{"compound": "TaIrSi", "space_group": "Pnma", "system": "(110) surface, 9.7 Å film", "method": "LDA", "E_vac − EF [eV]": 4.74}
{"compound": "rhombohedral ZrSHCl", "space_group": "R3m", "system": "ultrathin sheet, 1-layer-thick film", "method": "r2SCAN+D3(BJ)", "mh* (harmonic average over directions) [m_e]": 0.611}
{"compound": "anatase titanium(IV) oxide", "system": "hydrogen substituting for oxygen, 12.5% H doping", "method": "r²SCAN", "total magnetic moment per cell [Bohr magnetons]": 0.967, "maximum atom-resolved spin moment [Bohr magnetons]": 0.238}
{"compound": "Pt3TeSSe4", "space_group": "P3m1", "system": "Bi substituting for Te, 1 in 4", "method": "r2SCAN-L", "N(E) within ~0.4 eV of EF [states/eV per atom]": 0.240}
{"compound": "orthorhombic BaBi₂O₆", "space_group": "Fddd", "system": "(0 1 0) surface, 8.1 Å thick layer", "method": "r²SCAN", "surface energy σ [J m-2]": 0.75}
{"compound": "tetragonal Ca₂Pt₃AlGe₄", "space_group": "P4̄m2", "system": "neutral platinum vacancy (5-fold site), 30-atom host supercell", "method": "HSE06", "N(E) within ~0.4 eV of EF [states/eV per atom]": 0.316}
{"compound": "orthorhombic Sc₆Ru₃Ir₂", "space_group": "Immm", "method": "AM05", "remark": "doubtful: it includes the strain energy of another functional's geometry", "enthalpy of formation [eV/atom]": -0.58}
{"compound": "Pd8AuIn2", "space_group": "Immm", "system": "(001) surface, 12.0 Å film", "method": "MGGAC", "N(E) within ~0.2 eV of EF [states/eV per atom]": 0.653}
{"compound": "orthorhombic In₃AsSSe₂", "space_group": "Pmn2₁", "method": "SevenNet-l3i5 (machine-learned potential)", "mean atomic volume [A^3/atom]": 30.6}
{"compound": "LaTiO3", "space_group": "P-1", "system": "neutral La vacancy, 30-atom cell", "method": "rev-vdW-DF2", "remark": "doubtful: the average over energy may be far from the value at the Fermi level itself, and can even change the other way", "N(E) within ~0.4 eV of EF [states/eV per atom]": 0.168}
{"compound": "tetragonal MgSc₂In", "space_group": "P4/mmm", "method": "r2SCAN+SOC", "N(E) within ~0.4 eV of EF [states/eV per atom]": 0.788}
{"compound": "MnAg8Cu2", "space_group": "C2/m", "method": "HISS", "computed band gap [eV]": 0.00}
{"compound": "tetragonal W₄Ir₅Zn", "space_group": "P4/mmm", "method": "PBEsol", "computed band gap [eV]": 0.00}
{"compound": "ScIn6GaN8", "space_group": "C2/m", "system": "neutral N vacancy (site 3 of 4), 32-atom cell, from the pure elements", "method": "r²SCAN", "E_f [eV]": 2.43}
{"compound": "orthorhombic Ti₁₅In₆Bi₂As", "space_group": "Fmmm", "method": "PBEsol", "longitudinal sound speed in the polycrystalline material [km/s]": 5.093, "transverse elastic wave velocity in the polycrystal [km/s]": 2.778, "θD from the mean sound velocity [K]": 353.4}
{"compound": "monoclinic Fr₃Cu₂AgSb₂", "space_group": "C2/m", "method": "HSE06", "remark": "doubtful: the cell and its end members may not have kept one structure", "mixing enthalpy with respect to R3̄m Fr₃Ag₃Sb₂ and R3̄m Fr₃Cu₃Sb₂ [meV atom⁻¹]": -0.193}
{"compound": "hexagonal ordered Hg₀.₅Zn₀.₅Te", "space_group": "P6₃mc", "system": "aluminum substituting for zinc, substitution level 1/8", "method": "PBEsol", "remark": "doubtful", "substitution energy [eV]": 0.62}
{"compound": "ZrGe₂O₆", "system": "slab model of the (101̄1) surface, thickness: approx. 12 Å, indexing: ordered cell, substitution: S for outermost O", "method": "HSEsol+SOC", "computed band gap [eV]": 3.77}
{"compound": "rhombohedral Bi₂Se₂Te", "space_group": "R3m", "system": "ultrathin sheet, 1-layer-thick film", "method": "HLE17", "computed minimum vertical band gap [eV]": 1.642, "experiment": "bulk Bi2Se2Te (alloy, R-3m): band gap 0.25 eV (ARPES at 10-80 K)"}
{"compound": "monoclinic Au₂CuSn₄", "space_group": "C2/m", "method": "r²SCAN", "lattice constant c [Å]": 9.551, "calculated density [g/cm^3]": 9.749, "average nearest-neighbor distance [Å]": 2.710, "average distance d_avg from Au to the 8 nearest atoms [Å]": 2.852}
{"compound": "tetragonal In₄Ga₃N₇", "space_group": "I4̄m2", "method": "r2SCAN50", "computed maximum gap around the Fermi energy [eV]": 4.071, "computed energy separation between the highest filled and lowest empty states [eV]": 4.071}
{"compound": "monoclinic TaMo₃Ge₇Si", "space_group": "Pm", "system": "neutral molybdenum-on-germanium antisite (next to 4 Ge, 3 Mo and 1 Ta), 24-atom host supercell", "method": "r2SCAN+SOC", "N(E) within ~0.4 eV of EF [states/eV per atom]": 0.251}
{"compound": "tetragonal ordered Mg₀.₂₅Zn₀.₇₅S", "space_group": "I4̄2m", "system": "selenium substituting for sulfur, substitution level 1/16", "method": "PBEsol", "remark": "doubtful", "substitution energy [eV]": 0.39}
{"compound": "monoclinic Lu₂GeSiO₇", "space_group": "Cm", "system": "neutral hydrogen interstitial defect, 33-atom supercell, referenced to the pure elements", "method": "HSE06", "E_f [eV]": 2.97}
{"compound": "rhombohedral Cu₂MoBr₆", "space_group": "R3̄", "method": "HSE03", "magnetic moment per atom [μB/atom]": 0.22}
{"compound": "rhombohedral Sb₄Te₃", "space_group": "R3̄m", "system": "niobium substituting for antimony (6-fold site), substitution level 1/28", "method": "LDA", "remark": "doubtful: it includes the strain energy of another functional's geometry", "substitution energy [eV]": 0.62}
{"compound": "ilmenite CoMnO₃", "method": "PBEsol", "N(E) within ~0.4 eV of EF [states/eV per atom]": 0.498, "maximum atom-resolved spin moment [Bohr magnetons]": 2.346}
{"compound": "Rb2VCl5Br", "space_group": "I4mm", "system": "Ta substituting for V, 1 in 4", "method": "r²SCAN", "remark": "doubtful: the run may have ended in a false, metastable or unconverged electronic or spin state", "N(E) within ~0.4 eV of EF [states/eV per atom]": 0.205, "spin polarization P close to the Fermi level [%]": 99.90, "maximum atom-resolved spin moment [Bohr magnetons]": 1.469}
{"compound": "monoclinic Co₄PtNi₂", "space_group": "Cm", "method": "r²SCAN", "N(E) within ~0.4 eV of EF [states/eV per atom]": 0.989, "spin polarization P close to the Fermi level [%]": -71.46, "maximum atom-resolved spin moment [Bohr magnetons]": 1.984}
{"compound": "SrZnBi2", "space_group": "I4/mmm", "method": "r²SCAN", "lattice parameter a [Å]": 4.562, "lattice constant c [Å]": 23.05, "experiment": "a = 4.64, c = 21.96 Å (D023)"}
{"compound": "rhombohedral IrNi", "space_group": "R3̄m", "system": "copper substituting for nickel, substitution level 1/16", "method": "LDA", "remark": "doubtful: it includes the strain energy of another functional's geometry", "substitution energy [eV]": 0.22}
{"compound": "trigonal ordered Ga₀.₈₇₅Al₀.₁₂₅Te₀.₂₅Se₀.₇₅", "space_group": "P3m1", "system": "cadmium substituting for gallium (site 3 of 7), substitution level 1/28", "method": "r2SCAN+D3(BJ)", "substitution energy [eV]": 1.01}